DFT results

Within HSE06, on the structure from r²SCAN, of the electrons alone, CaGa2N2 (P63/mmc) is found to have a refractive index n (HSE06) of 2.578 and an optical birefringence from the HSE06 hybrid functional of 0.083. double perovskite Ca2CrWO6 was studied in r²SCAN+U+rVV10, where its atomic volume equals 11.3 A^3/atom. Within r2SCAN meta-GGA, ThRhGe (P63/mmc) is found to have a ρ of 10.65 g/cm³, a formation energy ΔEcp relative to the most competing phases of 11 meV atom⁻¹, a cohesive energy of 6.05 eV per atom and a density of states at the Fermi level of 0.86 per eV per atom. Na3Sc2F9 (R32, No. 155) was studied in r2SCAN meta-GGA, where its calculated lowest direct bandgap equals 7.29 eV. Within r2SCAN meta-GGA, Gd2Au3Bi3 (Imm2, No. 44) is found to have a total magnetic moment per atom of 0.00 Bohr magnetons per atom. RbBaCoF6 (F-43m, No. 216) was studied in r²SCAN+U, where its reaction energy for F2 evolution equals 3.74 eV per molecule and its mass of F2 liberated in step 1 per unit mass of starting material equals 4.8 %. Within r2SCAN meta-GGA, FeAuSe2 (Pna21) is found to have a heat of formation of -0.20 eV per atom. Sr3CrSbO7 (I4mm) was studied in r²SCAN+U, where its ρ equals 5.65 g/cm³ and its formation energy ΔEcp relative to the most competing phases equals 22 meV atom⁻¹. Within DFT (PBE), CsRbAu2 (I41/amd, No. 141) is found to have an atomic volume of 48.3 A^3/atom. KMnO2 (Pna21, No. 33) was studied in r²SCAN+U, where its heat of formation equals -1.82 eV per atom. NaTlFe2O6 (P21, No. 4) was studied in r²SCAN+U, where its maximum magnetic moment on an individual atom equals 3.70 μB, its volume magnetization μ0M equals 0.00 T and its min(E_non-FM) − EFM equals -4 meV per magnetic atom. Within DFT (PBE), TaIr3 (P63/mmc, No. 194) is found to have a heat of formation of -0.68 eV per atom. In the lab, NaSbO3 (R-3) shows a density of 4.8 g/cm³ (powder, commercial grade, about 95% pure). Within r2SCAN meta-GGA, NaSbO3 (Im-3) is found to have a ρ of 5.59 g/cm³ and a cohesive energy of 4.15 eV per atom. Within DFT (PBE), NiBe (nickel beryllide) (Pm-3m, No. 221) is found to have a heat of formation of -0.47 eV per atom. Measurements on CaS (Fm-3m) find a band gap of 4.5 eV. Within HSE06 hybrid DFT, rock-salt CaS (Fm-3m) is found to have a calculated energy gap of 3.41 eV. Cs3VF6 (I4/m, No. 87) was studied in r²SCAN+rVV10, where its compression modulus equals 38 GPa.